Simulation summary

Formula, Space group, Case, Method, Result, observed
GaAlS3, Imma, -, DFT-PBEsol, cell length a 6.543 Å; b-axis length 9.487 Å; unit cell dimension c 5.787 Å; D_calc 3.567 g/cc; mean nearest-neighbour (NN) spacing 2.308 Å, -
Ag2Ni2Si2O7, Ama2, -, PBE+U, cell length a 13.71 Å; b-axis length 9.759 Å; unit cell dimension c 5.088 Å, -
CsCl-type RbBr, Pm-3m, -, DFT-PBEsol, cell length a 4.072 Å; D_calc 4.066 g/cc; mean nearest-neighbour (NN) spacing 3.527 Å; min. Rb–1NN distance 3.527 Å; longest Rb bond length in the first coordination shell 3.527 Å, "RbBr (Fm-3m): density 3.35 g/cm³ (single crystal, 300 K)"
Y3Cr13B2, P6/mmm, -, DFT-PBE, cell length a 5.145 Å; unit cell dimension c 10.91 Å, -
Li2Mn3AsO8, C2/m, -, PBE+U, cell length a 10.07 Å; b-axis length 6.119 Å; unit cell dimension c 6.087 Å; β angle of the conventional unit cell 126.2 °, -
HfTiO4, P21/m, at 6 GPa, DFT-PBE, cell length a 5.251 Å; b-axis length 3.350 Å; unit cell dimension c 7.418 Å; D_calc 7.612 g/cc; mean nearest-neighbour (NN) spacing 1.982 Å; min. O–1NN distance 1.952 Å, HfTiO4 (Pbcn) at ambient pressure: density 7.21 g/cm³
HfWO4, Pc, -0.8% biaxial strain in the (010) plane, DFT-PBE, cell length a 5.022 Å; b-axis length 5.108 Å; unit cell dimension c 5.289 Å; D_calc 10.68 g/cc; mean nearest-neighbour (NN) spacing 2.056 Å; min. Hf–1NN distance 2.054 Å, -
Pb2CdSeTe2, I4mm, -, DFT-r2SCAN, cell length a 4.455 Å; unit cell dimension c 18.69 Å; D_calc 7.709 g/cc; mean nearest-neighbour (NN) spacing 3.011 Å, -
Cd2Mn3O8, C2/m, -, DFT (LDA), cell length a 10.62 Å; b-axis length 5.723 Å; unit cell dimension c 4.861 Å; D_calc 6.165 g/cc; mean nearest-neighbour (NN) spacing 1.904 Å; β angle of the conventional unit cell 109.3 °, "a = 10.8, b = 5.8, c = 4.93 Å (powder X-ray diffraction, on the paper's own axes)"
Co3NiSi4, R3, -, DFT-PBEsol, cell length a 6.215 Å; unit cell dimension c 7.649 Å; D_calc 6.771 g/cc; mean nearest-neighbour (NN) spacing 2.306 Å; min. Co–1NN distance 2.297 Å; longest Co bond length in the first coordination shell 2.735 Å, -
Mg2ZnCdO4, P-4m2, -, DFT-PBEsol, cell length a 3.320 Å; unit cell dimension c 9.328 Å; D_calc 4.691 g/cc; mean nearest-neighbour (NN) spacing 2.004 Å; min. O–1NN distance 1.976 Å; longest O bond length in the first coordination shell 2.189 Å, -
ErDyMnB2, Pnma, -, DFT-PBE, cell length a 6.591 Å; b-axis length 5.157 Å; unit cell dimension c 10.08 Å, -
MoAl12, Im-3, -, DFT-PBEsol, cell length a 7.541 Å; D_calc 3.250 g/cc; mean nearest-neighbour (NN) spacing 2.715 Å; min. Mo–1NN distance 2.715 Å; longest Mo bond length in the first coordination shell 2.715 Å, "a = 7.573 Å (powder diffraction), density 3.28 g/cm³ (pycnometric)"
rock-salt HfC, Fm-3m, -, DFT-PBE, cell length a 4.653 Å; D_calc 12.56 g/cc; mean nearest-neighbour (NN) spacing 2.327 Å, "a = 4.638 Å (fcc), density 12.7 g/cm³ (ceramic, 298 K)"
BaFeSi, P21/c, -, DFT-PBE, cell length a 6.804 Å; b-axis length 6.962 Å; unit cell dimension c 7.697 Å; β angle of the conventional unit cell 122.8 °, -
rutile SnO2, P42/mnm, +2.4% biaxial strain in the (110) plane, DFT-PBE, cell length a 4.871 Å; unit cell dimension c 3.320 Å; D_calc 6.357 g/cc; mean nearest-neighbour (NN) spacing 2.108 Å; min. O–1NN distance 2.087 Å; longest O bond length in the first coordination shell 2.151 Å, "unstrained SnO2 (cassiterite, P42/mnm): a = 4.73, c = 3.18 Å; unstrained SnO2 (tetragonal, P42/mnm): density 6950 kg/m³, or 6.95 g/cm³ (293 K)"